Calculated properties

PBEsol predicts that In3NP2 [P3m1] (under +0.8% of biaxial strain in the (0001) plane ({111} on the underlying cubic axes)) has a lattice parameter a of 3.974 Å and a unit-cell edge length c of 9.707 Å.
BEEF-vdW gives a neutral In-on-Hf antisite defect ($\mathrm{In_{Hf}}$) (site 2 of 2) in Hf$_{2}$InTe$_{4}$ [P2/m, No. 10] (vs. pure elements, 28 atoms/cell) (remark: doubtful: it includes the strain energy of another functional's geometry) a formation enthalpy of 1.32 eV.
vdW-DF2 gives the (11$\bar{2}$0) facet of LaAuZnAs$_{2}$ [P3m1, No. 156] (6.5 Å thick) an electron affinity χ of 3.57 eV.
vdW-DF predicts that neutral H in an interstitial position ($\mathrm{H_{i}}$) in orthorhombic Cu$_{2}$MnGeS$_{4}$ (32-atom supercell) has a total spin moment per cell of 19 μB and a maximum site-projected spin moment of 4.295 μB.
GW (G0W0 from PBEsol) predicts that SrLaAgS$_{2}$Te [Cmcm, No. 63] has a computed maximum gap around the Fermi energy of 1.977 eV and a computed HOMO-LUMO gap of 1.977 eV.
r²SCAN predicts that Al$_{4}$NAsBiSb [Pm, No. 6] (remark: doubtful: the cells may differ in a second way, such as a distortion that only some of them made, so their differences needn't come from the stated change) has a mean interatomic distance between nitrogen and its 4 nearest neighbouring atoms of 1.977 Å.
PBEsol gives a film, in (11$\bar{2}$0) orientation, of Ti$_{2}$GaN (~9 Å thick, indexed on the ordered crystal's axes, outermost Ti replaced by Hf) a net magnetization of 0.04 μ_B/atom.
HSE06 gives the (110) facet of AgAl$_{3}$ [P4/nmm, No. 129] (6.1 Å thick) (remark: doubtful: it includes the strain energy of another functional's geometry) a surface formation energy of 1.02 J/m².
OFR2 gives Sc$_{7}$Ga$_{5}$Ge$_{6}$O$_{30}$ [P1, No. 1] (remark: doubtful: it includes the strain energy of another functional's geometry) a ΔH$_{f}$ of -2.46 eV atom⁻¹.
RPA@PBEsol gives VCrRu2 [P4/mmm] (remark: doubtful: it includes the strain energy of another functional's geometry) a VRu–CrRu mixing energy (Pm$\bar{3}$m endmembers as reference) of -38.82 meV/atom.
PBEsol0 predicts that Re substituting for Zn in ZnAl2O4 spinel [Fd-3m] (1 in 8) (remark: doubtful: a missing or small moment may come from starting with too little spin, or none) has a computed maximum gap around the Fermi energy of 3.954 eV, a total spin moment per cell of 0.999 μB and a maximum site-projected spin moment of 0.750 μB.
r²SCAN gives Hf$_{2}$Co$_{2}$Zn [Immm, No. 71] a lattice parameter a of 4.008 Å, a cell parameter along the b axis of 5.168 Å, a unit-cell edge length c of 7.349 Å, a density ρ of 11.79 g/cm³, an average nearest-neighbor distance ⟨d$_{NN}$⟩ of 2.447 Å and a shortest interatomic distance d$_{min}$ of 2.295 Å.
PBEsol predicts that magnesium tantalate (MgTa$_{2}$O$_{6}$) [C2/m, No. 12] has a compression modulus of 118 GPa. In the lab, MgTa2O6 (P42/mnm) shows a bulk modulus of 205.8 GPa (powder, high-pressure synchrotron X-ray diffraction).
PBEsol predicts that As replacing S ($\mathrm{As_{S}}$) (site 2 of 2) in a sheet of Mo$_{3}$S$_{2}$Se$_{4}$ (25% As-doped) (remark: doubtful) has a workfunction of 5.26 eV.
r²SCAN predicts that Ag substituting for Zn (site 7 of 7) in HgZn7S7Te [Pm] (1 in 14) has a lattice parameter a of 6.862 Å, a cell parameter along the b axis of 3.848 Å, a unit-cell edge length c of 13.00 Å, a ⟨d⟩ from the doped site to its 4 NNs of 2.561 Å and a change in average atomic volume of 0.361 %.
HSE06 predicts that the (010) surface of IrF4 [Fdd2] (11.9 Å film) has an average nearest-neighbor distance ⟨d$_{NN}$⟩ of 1.871 Å, a film thickness (nucleus to nucleus) of 13.59 Å and a shortest interatomic distance d$_{min}$ of 1.819 Å.
MGGAC gives the (111) surface of cesium hexabromouranate(IV) [Fm-3m, #225] (6.4 Å slab) an electron affinity χ of 4.30 eV.
r²SCAN gives the (100) facet of Co$_{2}$PtPd [P4/nmm, No. 129] (6.6 Å thick) a DOS within ~0.2 eV of E$_{F}$ of 0.932 states/eV per atom, a near-E$_{F}$ spin polarization of -63.32 % and a maximum site-projected spin moment of 2.240 μB.
SevenNet-l3i5+D3(BJ) (machine-learned potential) predicts that S replacing O ($\mathrm{S_{O}}$) (site 4 of 4) in BaRuO$_{4}$ [P2$_{1}$/c, No. 14] (substitution level 1/16) has an energy of substitution of 1.41 eV.
HISS gives Ni replacing vanadium ($\mathrm{Ni_{V}}$) in MgV$_{2}$O$_{4}$ [I4$_{1}$/amd, No. 141] (substitution level 1/8) a total spin moment per cell of 1 μB and a maximum site-projected spin moment of 1.751 μB.
r2SCAN-L predicts that Ge$_{2}$TeS$_{2}$ [Cc, No. 9] has a computed maximum gap around the Fermi energy of 1.563 eV and a computed HOMO-LUMO gap of 1.563 eV.
PBEsol predicts that MoNiAu$_{2}$ [P4mm, No. 99] (remark: without LO-TO splitting) has a highest phonon wavenumber at q = 0 (without LO–TO splitting) of 256 cm-1.
HSE06 predicts that ZrSn$_{3}$S$_{5}$BrTe$_{2}$ [Cm, No. 8] (pair in the far arrangement) (remark: doubtful: it includes the strain energy of another functional's geometry) has a pairwise interaction energy ΔE$_{int}$ (positive = repulsive) of -0.091 eV.
r²SCAN gives VRh$_{3}$ [Pm$\bar{3}$m, No. 221] a lattice parameter a of 3.779 Å. Experiment gives it a = 3.795 Å (L1_2).
PBEsol predicts that Pt replacing W ($\mathrm{Pt_{W}}$) in tungsten diarsenide (WAs$_{2}$) [C2/m, No. 12] (16.7% Pt-doped) has a DOS within ~0.4 eV of E$_{F}$ of 0.423 states/eV per atom.
PBEsol predicts that a neutral native Te interstitial ($\mathrm{Te_{i}}$) in La$_{3}$Bi$_{2}$Te [Immm, No. 71] (30-atom supercell) has a DOS within ~0.4 eV of E$_{F}$ of 0.365 states/eV per atom.
r2SCAN+SOC predicts that the (110) surface of Ru3PtGeSi3 [P4mm] (6.3 Å film) has a DOS within ~0.2 eV of E$_{F}$ of 0.397 states/eV per atom.
LDA predicts that the (001) facet of SrPdSi [P2$_{1}$3, No. 198] (6.5 Å thick) has a DOS within ~0.2 eV of E$_{F}$ of 0.543 states/eV per atom.
HSE06 predicts that CaGa$_{4}$O$_{7}$ [C2/c, No. 15] has a computed maximum gap around the Fermi energy of 4.483 eV and a computed HOMO-LUMO gap of 4.483 eV.
MACE-MPA-0 (machine-learned potential) gives a neutral N-site vacancy ($\mathrm{V_{N}}$) in InAl$_{2}$NAs$_{2}$ [I$\bar{4}$m2, No. 119] (vs. pure elements, 30 atoms/cell) (remark: doubtful: it relaxed to a cell whose proportions differ from the given one's by over 8%) a formation enthalpy of 2.56 eV.
HSE06 predicts that ordered Hg$_{0.5}$Zn$_{0.5}$S$_{0.75}$Se$_{0.25}$ [Cm, No. 8] has a computed minimum direct energy gap of 1.374 eV.
r²SCAN predicts that a neutral Cu-on-Ni antisite (next to 3 Cu and 9 Ni) in Ni3Cu [C2/m] (36-atom cell) has a mean radial shift ⟨Δr⟩ of the defect's first neighbours (negative if inward) of 0.012 Å and a largest displacement magnitude among host-lattice atoms of 0.025 Å.